Computed values

r2SCAN predicts that painite (CaAl<sub>9</sub>ZrO<sub>15</sub>(BO<sub>3</sub>)) has an atomic volume of 9 A^3/atom. In the lab, CaAl9ZrO15(BO3) (P63) shows a volume of 9.29 Å³/atom (diffraction).